PbTiO<sub>3</sub> in #99, +1% isotropic strain within the (001) plane by PET-OMAD-S (machine-learned potential) -> volume per atom 12.6 Å³/atom; vs measured: unstrained PbTiO3 (P4mm): volume 12.62 Å³/atom (298 K, diffraction)
Cd<sub>4</sub>Te<sub>3</sub>Se in #215 by DFT-PBEsol -> bulk elastic modulus 44 GPa